Cu3O20Ru7 (Cmmm); r2SCAN; volume: 10.3 Å³ per atom
Be2CaSb2 (P-3m1); HSE06; volume: 22.0 Å³ per atom
ErFS (P4/nmm); PBE; volume: 15.9 Å³ per atom; vs observed: volume 15.94 Å³/atom (diffraction)
Br6Cs2NbV (P-6m2); r2SCAN+U+rVV10; volume: 31.2 Å³ per atom
strontium (Fm-3m), no spin; r2SCAN; volume: 56.8 Å³ per atom; vs observed: Sr (Fm-3m): volume 56.32 Å³/atom (diffraction)
sodium gallate (Fd-3m); r2SCAN; volume: 10.0 Å³ per atom; vs observed: NaGaO2 (Pna21): volume 13.12 Å³/atom (diffraction)
ScMgNiSb2 (R3m); r2SCAN; volume: 21.5 Å³ per atom
K3LuBr6 (R-3c); r2SCAN+rVV10; volume: 34.1 Å³ per atom
OsBeSi (Fdd2); r2SCAN; volume: 11.3 Å³ per atom
BaCu2ZrSe4 (C2/m); r2SCAN+rVV10; volume: 23.4 Å³ per atom
ScWN3 (Pnma); r2SCAN; volume: 10.9 Å³ per atom
NbSiTi (P4/mbm); r2SCAN; volume: 15.8 Å³ per atom
Cd3Mg2S5 (R3m); r2SCAN+rVV10; volume: 24.0 Å³ per atom
BrHO3 (Cc); r2SCAN+D4; volume: 12.8 Å³ per atom
CsNb6I11 (P6322); r2SCAN+rVV10; volume: 35.1 Å³ per atom; vs observed: volume 34.67 Å³/atom (diffraction)
AlB2GaO6 (R-3); HSE06; volume: 8.2 Å³ per atom